Simulation summary

1. TaWN2 (Imm2): DFT (PBE) electronic DOS in a window of about ±0.2 eV centered on the Fermi energy 0.367 states/eV per atom
2. cerium dioxide (I4₁/amd), (100)-oriented surface, 6.4 Å thick layer: MACE-MPA-0 (machine-learned potential) surface energy σ 0.61 J/m^2 [expt.: CeO2 (Fm-3m): mean surface energy 0.86 J/m² (surface enthalpy, hydrated surface, averaged over facets, calorimetry on nanoparticles)]
3. lithium boron nitride (P4₂/mnm): vdW-DF calculated largest eigenvalue gap in the neighborhood of the Fermi level 3.781 eV, calculated occupied-unoccupied gap 3.781 eV
4. ordered Mo₀.₂₅W₀.₇₅S₂ (R3m): r2SCAN+D3(BJ) cell length a 6.343 Å, cell parameter along the c axis 18.52 Å, ρ 6.979 g/cm^3, mean nearest-neighbour distance 2.402 Å, average interlayer spacing 6.172 Å
5. Ag3IBr2 (P-3m1): DFT (PBE) cell length a 4.225 Å, cell parameter along the c axis 10.22 Å
6. TiMoSe₄ (P-6m2), Nb-for-Ti substitution (Nb_{Ti}), 25% Nb doping: rev-vdW-DF2 electronic DOS in a window of about ±0.4 eV centered on the Fermi energy 0.371 states/eV per atom
7. Li₂CuMoWO₈ (P1): DFT (PBEsol) largest on-site spin moment 0.582 μB
8. wurtzite germanium carbide: DFT (PBEsol) highest Gamma-point phonon wavenumber of the calculated cell 754.2 cm⁻¹
9. CaMnSi (P4/nmm): DFT (PBE) cell length a 3.937 Å, cell parameter along the c axis 7.746 Å [expt.: a = 4.172, c = 7.121 Å (powder, neutron diffraction at low temperature)]
10. 4H-Cu (P63/mmc), (0001) surface, 4.1 Å film: CHGNet 0.3.0 (machine-learned potential) surface energy σ 0.90 J/m^2 [expt.: Cu (Fm-3m): mean surface energy 1.72 J/m² (at melting point)]
11. As2Se3 (C2/m): PBE0@PBE calculated VBM–CBM gap 1.50 eV [expt.: As2Se3 (P21/c): band gap 1.99 eV (single crystal, 10 K, electroabsorption)]
12. HgAl₂Se₄ (C2): DFT (PBEsol) atomic volume 25.4 A^3/atom [expt.: HgAl2Se4 (I-4): volume 24.99 Å³/atom (diffraction)]
13. Ca₂CdC₃N₆ (C2/m): MACE-MPA-0 (machine-learned potential) shear modulus (VRH average) 23.31 GPa, Hill-averaged Young's modulus 63.40 GPa, highest Gamma-point phonon wavenumber of the calculated cell 2055 cm⁻¹, CaCN₂–CdCN₂ mixing energy (R-3m endmembers as reference) -3.826 meV/atom, ν_VRH 0.360, longitudinal sound velocity vl (polycrystalline) 5.987 km s⁻¹
14. LaRhSi3 (I4mm), (100) surface, 4.2 Å film: DFT (PBE) (remark: doubtful: it includes the strain energy of another functional's geometry) surface energy σ 1.20 J/m^2
15. luzonite-type In₀.₇₅Ga₀.₂₅As (P-43m): PET-OMAD-S+D3(BJ) (machine-learned potential) atomic volume 26.0 A^3/atom
16. ordered Sr₀.₅Ca₀.₅CO₃ (Pmc2₁): HSE06@PBE calculated largest eigenvalue gap in the neighborhood of the Fermi level 6.746 eV, calculated occupied-unoccupied gap 6.746 eV
17. InGa₃Al₂N₆ (Cm), Mn-for-Al substitution (Mn_{Al}) (site 1 of 2), 16.7% Mn doping: optB88-vdW net μ_spin per cell 4 μB, largest on-site spin moment 3.588 μB
18. fluorite calcium fluoride, (111)-oriented surface, 9.4 Å thick layer: r2SCAN+D4 electron affinity 0.91 eV
19. ordered In₀.₄Ga₀.₆P (R3m): DFT (PBEsol) average electron effective mass 0.11 m₀
20. epsilon-AuSn₂, (100)-oriented surface, 6.9 Å thick layer: DFT-LDA (remark: doubtful: it includes the strain energy of another functional's geometry) surface energy σ 0.91 J/m^2
21. cobalt aluminide (Pmmn), (100)-oriented surface, 5.4 Å thick layer: DFT (PBE) electronic DOS in a window of about ±0.2 eV centered on the Fermi energy 0.666 states/eV per atom, near-EF spin polarization -41.53 %, largest on-site spin moment 1.186 μB
22. Ti3Ag (Pm-3m), (111) surface, 7.0 Å film: DFT (PBEsol) mean nearest-neighbour distance 2.816 Å, distance between the top and bottom atomic planes of the slab 4.627 Å, closest atom–atom distance 2.809 Å
23. TaIrSi₂ (Pmn2₁), (010)-oriented surface, 11.2 Å thick layer: DFT (PBE) WF 4.31 eV
24. ordered Mg₀.₅Cd₀.₅S, (11-20)-oriented film, approximately 8 Å thick, {110} in cubic notation, with tellurium replacing the outermost sulfur: HSE06@PBE calculated VBM–CBM gap 2.09 eV
25. ordered Cs₀.₅Rb₀.₅BC₇ (Imm2): PW91 (remark: doubtful: it includes the strain energy of another functional's geometry) CsBC₇–RbBC₇ mixing energy (Amm2 endmembers as reference) 0.723 meV/atom
26. Cd2InGa3O8 (R-3m), neutral In interstitial, 28-atom cell: DFT (PBE) calculated largest eigenvalue gap in the neighborhood of the Fermi level 0.282 eV, calculated occupied-unoccupied gap 0.000 eV
27. ordered Si₀.₅Ge₀.₅ (P6₃mc), (10-10)-oriented surface, H-terminated 6.8 Å slab: HSE06@PBE calculated VBM–CBM gap 1.67 eV [expt.: Si0.5Ge0.5 (alloy, amorphous): optical gap 1.45 eV (film, hydrogenated a-Si,Ge:H, about 50 at.% Ge, glow discharge, Tauc plot)]
28. ordered Hf₀.₅Ti₀.₅GeO₄ (Cmmm), Ta-for-Ge substitution (Ta_{Ge}), 1 of 4 replaced: DFT (PBE) cell length a 6.560 Å, cell length b 6.641 Å, cell parameter along the c axis 6.076 Å, mean dopant-site bond length (CN = 6) 2.002 Å, ΔV/V (per-atom volumes) 3.218 %
29. marcasite iron ditelluride (Pnnm), (001)-oriented surface, 3.9 Å thick layer: DFT (PBE) (remark: doubtful) electronic DOS in a window of about ±0.2 eV centered on the Fermi energy 0.971 states/eV per atom
30. Si2CGe (Pmn21), (100) surface, 8.5 Å film: DFT (PBEsol) IP 4.83 eV
31. ferroelectric lithium niobate, Ti-for-Nb substitution (Ti_{Nb}), 1 of 8 replaced: DFT (PBEsol) net μ_spin per cell 1 μB, largest on-site spin moment 0.137 μB
32. 4H-carbon, (0001)-oriented surface, H-terminated 16.5 Å slab: PBEsol+D3(BJ) IP 3.16 eV